Simulation summary

formula, symmetry, method, remark, result, observed
AlB2-type NbB2, P6/mmm, MACE-MPA-0 (machine-learned potential), without LO-TO splitting, ω_max(Γ) 758 cm-1, -
MnPt4Co5, P4/m, PBEsol, doubtful, formation energy per atom 0.0 eV/atom, -
CuAgF2, Pmma, PBEsol+D3, doubtful: it relaxed to a cell whose proportions differ from the given one's by over 8%, density of electronic states g(E) within roughly 0.2 eV on either side of the Fermi level 0.540 states/eV per atom, -
C40 NbSi2, P6222, r²SCAN+rVV10, -, calculated bandgap 0.0 eV, "band gap = 0 eV (a metal, no gap)"